Computed values

* Ga4PAs3 (Cm), Si substituting for Ga (site 2 of 4), 12.5% Si: PBE lattice constant a 13.34 Å, lattice constant b 4.032 Å, lattice constant c 6.987 Å, mean distance from the doped site to its 4 nearest neighbours 2.432 Å, change in volume per atom 0.722 %
* GeSi3O8 (Cmmm), Ga_Si center (site 2 of 2), substituted fraction x = 1/6: rSCAN (remark: doubtful: it includes the strain energy of another functional's geometry) substitution energy 4.46 eV
* RuNiGe2 (P2_1): LDA (remark: doubtful) density of states within about 0.2 eV of the Fermi level 0.214 states/eV per atom
* Ir2Ni, thin film exposing the (0001) face, ~13 Å slab cut parallel to {111} of the cubic parent structure, with Pd occupying the outermost Ir sites: r2SCAN density of states within about 0.2 eV of the Fermi level 0.883 states/eV per atom, spin polarisation near the Fermi level -19.81 %, largest spin moment on one atom 1.023 μB
* TiSnO4 (Cmmm), (010) surface, 13.3 Å film: MACE-MPA-0 (machine-learned potential) surface energy 0.72 J/m²
* LaSi2TaO8 (I-4m2), (100) surface, 6.9 Å film: HSE06@PBE electron affinity 3.33 eV
* SnGeBr2I2 (P2/m), freestanding sheet, 2L: rVV10 ionization energy 6.05 eV
* Ga2AsP (Cm), (010) facet, 5.9-Å-thick slab: MACE-MPA-0+D3(BJ) (machine-learned potential) surface energy 0.85 J/m²
* TaMoN2 (P-3m1), neutral Mo vacancy, 36-atom cell: PBE density of states within about 0.4 eV of the Fermi level 0.349 states/eV per atom
* HfCl4 (P2/c): PBE+D3(BJ) volume 27.3 Å³ per atom; vs experimental value: volume = 27.35 Å³/atom (diffraction)
* Ni (Fm-3m): PBEsol lattice constant a 3.461 Å, density 9.403 g/cm³, mean distance to the nearest neighbour 2.447 Å, mean distance from Ni to its 12 nearest neighbours 2.447 Å; vs experimental value: a = 3.524 Å (fcc, 298 K), density = 8.9 g/cm³ (fibre)
* WSnS2Se2 (P3m1), V_S⁰ center (next to 3 W), 24-atom simulation cell, with respect to the elemental phases: r2SCAN+rVV10 (remark: doubtful: it includes the strain energy of another functional's geometry) formation energy 4.31 eV